We ran HSE06+D3 on KAsSe2 (space group Cc) and found that its volume is 28.5 Å³/atom. Experiment gives KAsSe2 (P1) a volume of 30.79 Å³/atom (diffraction).